GaAl2In2N4As (#44) | BEEF-vdW | calculated bandgap energy: 0.00 eV
ordered Cs0.5Rb0.5Br0.75I0.25 (#65) | DD-PBE0 | calculated bandgap energy: 6.76 eV
copper silicide (Cu7Si) (#225), uniaxial [110] strain of +1% | HSE06 | calculated bandgap energy: 0.00 eV
ordered GeS0.2Se0.6Te0.2 (#160), +1% (0001) biaxial strain, out-of-plane dimension fixed | HSE06 | calculated bandgap energy: 0.63 eV
BiCa4Te2I (#139) | LDA (VWN) | calculated bandgap energy: 1.00 eV
barium lanthanum tin oxide (BaLa2SnO6) (#146) | LDA | calculated bandgap energy: 3.18 eV
CuAs (P-3m1) | HSE12s | calculated bandgap energy: 0.00 eV
ScPdSn (P63mc) | HSE06 | calculated bandgap energy: 0.00 eV
rubidium mercury phosphide (Rb4HgP2) (#166) | GW (G₀W₀@r²SCAN) | calculated bandgap energy: 1.72 eV
ZrV2S5Te (#156) | r²SCAN+rVV10 | calculated bandgap energy: 0.00 eV
hafnium platinum sulfide (HfPt3S8) (#164), (0001)-plane biaxial strain: -3% | rVV10 | calculated bandgap energy: 0.36 eV
YNbO4 (yttrium orthoniobate) (#13), under an applied pressure of 7.5 GPa | CAM-B3LYP | calculated bandgap energy: 8.25 eV; vs experimental value: YNbO4 (C2/c): optical gap = 4.4 eV (at an unstated temperature, from Tauc plots of transmittance, on a single crystal)
ordered In0.5Al0.5P (#12) | r²SCAN | calculated bandgap energy: 0.00 eV; vs experimental value: In0.5Al0.5P (alloy, F-43m): smallest direct gap = 2.69 eV (film, 5 K)
Pt-Cd-Ag-Zn compound PtCdAgZn (#99), same cell size and shape as PtAuAgZn | HSE06 | calculated bandgap energy: 0.00 eV
yttrium zirconium scandium phosphide (Y4ZrSc3P4) (#12) | r²SCAN | calculated bandgap energy: 0.00 eV
Hf-Sn compound Hf2Sn (#65), (100)-plane biaxial strain: +1% | r²SCAN+rVV10 | calculated bandgap energy: 0.00 eV
hexagonal moly disilicide | LDA (remark: doubtful: the gap is so narrow that the bands may be crossed or inverted) | calculated bandgap energy: 0.02 eV
BaRhInSn (R3m) | HSE06 | calculated bandgap energy: 0.00 eV
beryllium magnesium telluride (BeMg3Te4) (#8), uniaxial [010] strain of -0.5% | CAM-B3LYP | calculated bandgap energy: 5.94 eV
Al4NP3 (#160) | HSE06 | calculated bandgap energy: 1.20 eV
Pt2TiS3Se3 (#8) | r²SCAN+D3(BJ) | calculated bandgap energy: 0.70 eV
ordered Sn0.5Ge0.5Se0.75Te0.25 (#6) | rVV10 | calculated bandgap energy: 0.51 eV
Ta-In-Al compound Ta3In3Al2 (#189) | MN12-SX | calculated bandgap energy: 0.00 eV
TaRuFeZn (Imm2) | HSE06 (remark: doubtful: it relaxed to a cell whose proportions differ from the given one's by over 8%) | calculated bandgap energy: 0.00 eV